TlBr2 (Pnna): theory against experiment

Volume. Calculations give 35.63 Å³/atom with optB86b-vdW, 36.4 Å³/atom with HSE06+D3, 39.58 Å³/atom with HSE06 and 35.2 Å³/atom with r2SCAN+rVV10. In the lab it is 36.14 Å³/atom (diffraction).